First-principles data

Compound & Symmetry & Method & Result & experiment \\
\hline
alpha-Sm & R3̄m, rhombohedral & revTPSS & longitudinal sound velocity 3.03 km s⁻¹; shear-wave speed 1.78 km s⁻¹; θD 183 K & longitudinal speed of sound = 2.875 km/s (293 K), transverse speed of sound = 1.618 km/s (293 K), Debye temperature = 169 K (calorimetric) \\
EuAuSb & P63/mmc & r2SCAN & longitudinal sound velocity 3.14 km s⁻¹; shear-wave speed 1.74 km s⁻¹; θD 190 K & - \\
EuOs4Sb12 & Im-3 & revPBE+D3 & longitudinal sound velocity 4.28 km s⁻¹; shear-wave speed 2.27 km s⁻¹; θD 261 K & Debye temperature = 304 K (filled skutterudite, single crystal, calorimetric, with separate Einstein mode) \\
CaMgSi & Pnma, orthorhombic & BEEF-vdW & longitudinal sound velocity 6.81 km s⁻¹; shear-wave speed 4.27 km s⁻¹; θD 491 K & - \\
Ag & Fm3̄m, cubic & PBEsol & longitudinal sound velocity 3.93 km s⁻¹; shear-wave speed 1.80 km s⁻¹; θD 233 K & longitudinal speed of sound = 3.6 km/s (approximate), transverse speed of sound = 1.61 km/s (polycrystal, 295 K), Debye temperature = 225 K (compiled low-temperature limit) \\
TlGaTe2 & I4/mcm & rVV10 & longitudinal sound velocity 2.59 km s⁻¹; shear-wave speed 1.42 km s⁻¹; θD 147 K & Debye temperature = 155 K (TlSe type) \\
rocksalt PbTe & Fm3̄m, cubic & LAK & longitudinal sound velocity 3.00 km s⁻¹; shear-wave speed 1.75 km s⁻¹; θD 168 K & longitudinal speed of sound = 2910 m/s, or 2.91 km/s (rock-salt, ultrasonic), transverse speed of sound = 1600 m/s (NaCl type), Debye temperature = 136 K (from elastic constants, ultrasonic wave velocity) \\
stibnite Sb₂S₃ & - & r2SCAN & longitudinal sound velocity 3.01 km s⁻¹ & - \\
wurtzite ZnO & - & revTPSS & longitudinal sound velocity 5.75 km s⁻¹; shear-wave speed 2.46 km s⁻¹; θD 360 K & longitudinal speed of sound = 6.4 km/s (zincite), transverse speed of sound = 2.86 km/s (298 K), Debye temperature = 410 K (zincite, polycrystal, 298 K, from elastic constants, 99% dense) \\
1T-HfTe₂ & - & AM05 & longitudinal sound velocity 2.15 km s⁻¹; shear-wave speed 1.41 km s⁻¹; θD 137 K & - \\
rutile NiF₂ & P4₂/mnm, tetragonal & RPBE & longitudinal sound velocity 5.66 km s⁻¹; shear-wave speed 2.96 km s⁻¹; θD 422 K & longitudinal speed of sound = 6.147 km/s (rutile, 300 K, isotropic Hill average from single-crystal elastic constants, ultrasonic pulse), transverse speed of sound = 3.088 km/s (rutile, 300 K, isotropic Hill average from single-crystal elastic constants, ultrasonic pulse), Debye temperature = 461.9 K (rutile, 300 K, from elastic constants, from Hill average sound velocities at room temperature, ultrasonic pulse) \\
Au & Fm-3m & MS2 & longitudinal sound velocity 3.31 km s⁻¹; shear-wave speed 1.15 km s⁻¹; θD 150 K & longitudinal speed of sound = 3.24 km/s (approximate), transverse speed of sound = 1200 m/s (293 K, hard drawn), Debye temperature = 165 K (fcc) \\